{"compound": "Mo3PtNi2", "space_group": "Cmmm", "system": "on the lattice of Fe3PtNi2", "method": "PBEsol", "N(E) within ~0.2 eV of EF [states/eV per atom]": 0.859}
{"compound": "In5AlN3As3", "space_group": "P3m1", "system": "+1.5% shear strain between [0001] and [11-20]", "method": "r²SCAN", "N(E) within ~0.4 eV of EF [states/eV per atom]": 0.078, "strain energy [meV per atom]": 0.402, "τ [GPa]": 0.415}
{"compound": "TiTaIrRu5", "space_group": "#25", "method": "PBEsol", "lowest zone-center optical phonon frequency (negative if imaginary) [1/cm]": 107.5}
{"compound": "InSiTe3", "space_group": "#162", "system": "+4.5% shear, axes [11-20] and [1-100]", "method": "vdW-DF3-opt1", "calculated band gap Eg [eV]": 0.2}
{"compound": "Sc6CuAuAl4", "space_group": "#139", "method": "r²SCAN+rVV10", "N(E) within ~0.4 eV of EF [states/eV per atom]": 0.620}
{"compound": "FeSn", "space_group": "#191", "method": "PBEsol", "ΔHf [eV atom⁻¹]": -0.1}
{"compound": "Zr3RuSi3", "space_group": "#12", "method": "vdW-DF2", "N(E) within ~0.4 eV of EF [states/eV per atom]": 0.510}
{"compound": "Pt4PdCo7", "space_group": "#2", "method": "EAM (force field)", "volume [Å^3/atom]": 13}
{"compound": "Zn4O3Te", "space_group": "#121", "method": "CAM-B3LYP", "remark": "doubtful", "calculated band gap Eg [eV]": 4.0}
{"compound": "W3MoO12", "space_group": "Pmm2", "system": "+0.5% biaxial strain in the (010) plane", "method": "SevenNet-l3i5 (machine-learned potential)", "volume [Å^3/atom]": 15}
{"compound": "EuFCl", "space_group": "P4/nmm", "system": "+2% uniaxial strain along [001]", "method": "PBEsol", "average transverse strain [%]": -0.711}
{"compound": "MoAl2", "space_group": "#139", "method": "LDA", "N(E) within ~0.2 eV of EF [states/eV per atom]": 0.898, "average Fermi velocity [10⁵ m/s]": 3.075}
{"compound": "C14H10In2Cl4O4", "space_group": "#2", "method": "r²SCAN+D4", "remark": "doubtful", "conduction-band effective mass [mₑ]": 3.93}
{"compound": "CdO", "space_group": "Fm-3m", "method": "PET-OMAD-S (machine-learned potential)", "volume [Å^3/atom]": 13, "measured": "volume = 12.94 Å³/atom (diffraction)"}
{"compound": "MoWN2", "space_group": "#187", "system": "under an applied pressure of 20 GPa", "method": "HSE06", "calculated band gap Eg [eV]": 0.0}
{"compound": "SrMnWO6", "space_group": "#149", "method": "BEEF-vdW", "volume [Å^3/atom]": 14}
{"compound": "ZnGaNO", "space_group": "#29", "system": "+3% axial strain along [100] at fixed cross-section", "method": "mBJ", "calculated band gap Eg [eV]": 2.6}
{"compound": "Ta2MoS4Se2", "space_group": "#187", "system": "-1.5% (0001) biaxial strain", "method": "r²SCAN+rVV10", "volume [Å^3/atom]": 20}
{"compound": "Tl4SnSe8", "space_group": "#160", "method": "r²SCAN-L", "remark": "doubtful: it includes the strain energy of another functional's geometry", "ΔHf [eV atom⁻¹]": -0.2}
{"compound": "Zn2Sn2As3P", "space_group": "C2", "method": "vdW-DF-cx", "volume [Å^3/atom]": 25}
{"compound": "C2H10BN", "space_group": "#14", "system": "under an applied pressure of 1.5 GPa", "method": "r²SCAN+D3(BJ)", "conduction-band effective mass [mₑ]": 1.91}
{"compound": "TiPdPb", "space_group": "#216", "method": "MACE-MPA-0 (machine-learned potential)", "polycrystalline shear modulus in the Voigt-Reuss-Hill approximation [GPa]": 25.10, "Young's modulus (Voigt–Reuss–Hill average) [GPa]": 68.64, "elastic stiffness coefficient c11 [GPa]": 109.0, "elastic stiffness coefficient c12 [GPa]": 74.71, "elastic stiffness coefficient c44 [GPa]": 32.44, "νH": 0.367}
{"compound": "YNiO2", "space_group": "#123", "system": "keeping the LaNiO2 lattice", "method": "LDA", "N(E) within ~0.2 eV of EF [states/eV per atom]": 0.334, "average Fermi velocity [10⁵ m/s]": 4.743}
{"compound": "Cs2IrBr5", "space_group": "#123", "method": "PBEsol", "remark": "doubtful", "maximum atom-resolved spin moment [μB]": 0.001}
{"compound": "FeCo7", "space_group": "#123", "method": "PBEsol", "volume [Å^3/atom]": 10}
{"compound": "LuSbO4", "space_group": "#14", "method": "WC", "remark": "doubtful: it includes the strain energy of another functional's geometry", "ΔHf [eV atom⁻¹]": -2.4}
{"compound": "CsBaBi", "space_group": "#129", "system": "under an applied pressure of 3 GPa", "method": "HSE06", "calculated band gap Eg [eV]": 1.4}
{"compound": "Zr3Nb5Si8", "space_group": "#6", "method": "WC", "volume [Å^3/atom]": 16}
{"compound": "TiAgAl3", "space_group": "#156", "method": "HSE06", "remark": "doubtful: it includes the strain energy of another functional's geometry", "ΔHf [eV atom⁻¹]": 0.0}
{"compound": "MgCd3Se4", "space_group": "#12", "system": "+3% axial strain along [100] at fixed cross-section", "method": "PBEsol", "N(E) within ~0.2 eV of EF [states/eV per atom]": 0.152, "strain energy [meV per atom]": 6.105, "uniaxial stress (+ tensile, − compressive) [GPa]": 3.150}
{"compound": "MgScAlTe4", "space_group": "#82", "system": "+1% axial strain along [110] at fixed cross-section", "method": "PBEsol", "remark": "doubtful", "harmonic mean of the directional hole effective masses [mₑ]": 0.961}
{"compound": "VCo", "space_group": "P4/nmm", "method": "PBEsol", "volume [Å^3/atom]": 11}